r2SCAN+SOC run on CdSn2I6 (C2/m), under uniaxial strain of +1% in the [100] direction, other dimensions fixed finished: computed lowest direct band-gap energy E_dir = 2.091 eV
PBEsol run on RbAg2RhF6 (R-3), under biaxial strain of +0.8% in the (11-20) plane (remark: without LO-TO splitting) finished: highest-frequency Γ mode without LO–TO splitting = 499 cm⁻¹
vdW-DF2 run on Ba4SiGeTe4Se4 (Pm) finished: computed lowest direct band-gap energy E_dir = 0.707 eV
AM05 run on CdHg3STe3 (Amm2), +1.6% biaxial strain in the (001) plane finished: atomic volume = 33.5 Å3/atom
LDA run on SnHfO3 (R-3c) finished: CBM effective mass = 0.41 m_e
HSEsol run on ZnGe (C2/m) finished: computed VBM–CBM gap = 0.00 eV
r2SCAN+D3(BJ) run on wurtzite ZnTe finished: atomic volume = 27.8 Å3/atom; vs experiment: volume = 27.59 Å³/atom (diffraction)
PBEsol run on VGeAs (I4mm) (remark: without LO-TO splitting) finished: highest-frequency Γ mode without LO–TO splitting = 253 cm⁻¹
PBEsol run on MgIn2GeN4 (I-4) (remark: doubtful) finished: static dielectric constant ε0 = 11.7
optB88-vdW run on SrMgCu2Zn2 (P-3m1) finished: computed VBM–CBM gap = 0.00 eV
rev-vdW-DF2 run on RbScO2 (P63/mmc) (remark: without LO-TO splitting) finished: highest-frequency Γ mode without LO–TO splitting = 581 cm⁻¹
SG4 run on Mg2La3Zn (Cmmm) (remark: doubtful: the average over energy may be far from the value at the Fermi level itself, and can even change the other way) finished: near-Fermi-level density of states (DOS, window half-width ≈ 0.2 eV) = 1.036 states/eV per atom